{"formula": "rock-salt lithium chloride", "case": "+2% biaxial strain in the (110) plane", "xc": "PBE0", "theoretical band gap [eV]": 8.43, "lab value": "unstrained LiCl (NaCl structure, Fm-3m): band gap = 9.4 eV"}
{"formula": "WSSe", "sg": "P-6m2, no. 187", "xc": "HSE06", "theoretical band gap [eV]": 1.27, "lab value": "WSSe (P3m1): optical gap = 1.9 eV (film, 1 layer, 0 K, photoluminescence)"}